Computed values

CHGNet 0.3.0 (machine-learned potential) run on NbO2 [I41/amd] finished: V/N = 12.7 Å³/atom; vs experimental value: NbO2 (I41/a): volume 11.72 Å³/atom (diffraction)
PET-MAD-S 1.6 (machine-learned potential) run on ordered W0.25Mo0.75N [Pmm2] finished: relative energy vs. Fmm2 ordering = -3.272 meV/atom
PBEsol run on K3TaNb2O9 [Cm], +2% biaxial strain in the (100) plane finished: calculated bandgap energy = 2.01 eV
vdW-DF2 run on Ca2Hf2SiCl5 [Immm] finished: E_f = -1.78 eV atom⁻¹
LDA run on TiSi2O6 [C222], +3% biaxial strain in the (001) plane finished: strain energy per atom = 8.718 meV/atom, mean biaxial stress (tension positive) = 3.081 GPa
r2SCAN run on BaSrZrSnO6 [P42/mmc] finished: V/N = 14.1 Å³/atom
HSE06@PBE run on orthorhombic tridymite (SiO2) [C2221] finished: calculated bandgap energy = 7.34 eV; vs experimental value: SiO2 (phase not stated): band gap 9.0 eV (indirect)
SevenNet-l3i5 (machine-learned potential) run on PbAl2ZrO6 [R32] (remark: without LO-TO splitting) finished: top zone-centre optical mode = 740 cm-1
LAK run on β-SrSi2 [I41/amd] finished: electronic density of states near the Fermi level (within about 0.2 eV) = 0.269 states/eV per atom
r2SCAN run on SnPb2Si3Ge6 [P31m], -1.6% biaxial strain in the (0001) plane (remark: without LO-TO splitting) finished: top zone-centre optical mode = 362 cm-1
AM05 run on ordered Sn0.25Ge0.75S [C2/m] finished: V/N = 20.3 Å³/atom
r2SCAN run on Zr4In2BO [P-3m1] finished: V/N = 18.7 Å³/atom